formula, space group, system, method, result, measured
GaAl2N3, Immm, -1% biaxial strain in the (001) plane, DFT-PBE, lowest ω_opt(Γ) (< 0 if imaginary) 185.4 cm-1; average high-frequency dielectric constant 5.942; directionally averaged long-wavelength refractive index 2.438, "GaAl2N3 (alloy, P63mc): refractive index 2.174 (film, in the basal plane, prism coupling at 632.8 nm)"
ordered Si0.5Ge0.5, P3m1, uniaxially strained by -0.5% along [1-100], PET-OMAD-S (machine-learned potential), energy relative to the unstrained structure 0.167 meV atom⁻¹; uniaxial stress σ (positive in tension) -0.554 GPa, -
ordered WS1.5Se0.5, P3m1, under biaxial strain of +1% in the (0001) plane, PBE+D3(BJ), theoretical band gap Eg 0.78 eV, -
α-SnO, P4/nmm, -, DFT (LDA), DOS within ~0.4 eV of EF 0.055 states/eV per atom, -